1. orthorhombic indium sesquioxide (space group Cmc2<sub>1</sub>, No. 36): r2SCAN+rVV10 V/N 18.6 Å³/atom [experimental value: In2O3 (R-3c): volume = 12.61 Å³/atom (diffraction)]